Computed values

| Compound | Space group | System | Theory | Remark | Volume [Å³ per atom] | measured |
|---|---|---|---|---|---|---|
| WN | No. 186 | started as P63mc | MACE-MPA-0 (machine-learned potential) | doubtful | 9.9 | WN (P-6m2): volume = 10.23 Å³/atom (diffraction) |
| MnRh2Ga | Fm-3m | - | GGA-PBEsol | - | 13.3 | - |
| Au2HgSiS2Se2 | No. 42 | - | DFT-LDA | - | 22.7 | - |
| BiS2 | No. 12 | -0.8% uniaxial strain along [001] | r2SCAN+D3(BJ) | - | 23.8 | - |
| Pt3SSe5 | P31m | +1% uniaxial strain along [11-20] | vdW-DF3-opt1 | - | 19.8 | - |
| CdZn4SeTe4 | No. 44 | - | DFT-LDA | - | 27.1 | - |
| Pd3Si4 | No. 166 | +2.4% biaxial strain in the (0001) plane | PET-MAD-S 1.6 (machine-learned potential) | - | 16.1 | - |
| dolomite (CaMgC2O6) | - | -0.8% uniaxial strain along [11-20] | r²SCAN | - | 10.6 | unstrained CaMgC2O6 (R-3): volume = 10.67 Å³/atom (297 K, diffraction) |
| SrIn2SnO6 | R-3 | -0.5% biaxial strain in the (0001) plane | SevenNet-l3i5 (machine-learned potential) | - | 16.1 | - |
| SrMoPO2 | No. 123 | at 12 GPa | PET-MAD-S 1.6 (machine-learned potential) | - | 14.6 | - |
| Ba2RhAu | No. 160 | - | PET-OMat-S (machine-learned potential) | - | 40.2 | - |
| Pt2Al | I4/mmm | - | GGA-PBEsol | - | 14.4 | - |
| TiSi3NbC5 | P3m1 | - | r²SCAN | - | 11.7 | - |
| Pt2CoAl4 | No. 123 | - | r2SCAN+rVV10 | - | 14.8 | - |
| CsMnFeCl6 | No. 149 | - | r²SCAN | not the ground state | 31.1 | - |
| Sc2PAlO6 | No. 146 | - | GGA-PBEsol | - | 11.2 | - |
| GeI3 | No. 148 | - | HSE06+D3 | - | 46.7 | - |
| TaMoCo5Ni | P4/mmm | - | r2SCAN+rVV10 | - | 11.5 | - |
| PtTiMoS6 | P3m1 | - | r2SCAN+rVV10 | - | 18.8 | - |
| Sc3RuGa2Zn3 | P-62m | - | PET-OMat-S (machine-learned potential) | - | 17.7 | - |
| chalcopyrite-type ZnSnP2 | - | - | SG4 | - | 22.2 | - |
| W3Ru4Ti | No. 139 | - | AM05 | - | 14.5 | - |
| MnPtNi2N | No. 123 | spins parallel | WC | - | 11.1 | - |
| MnNi6Zn | No. 123 | - | GGA-PBEsol | - | 10.8 | - |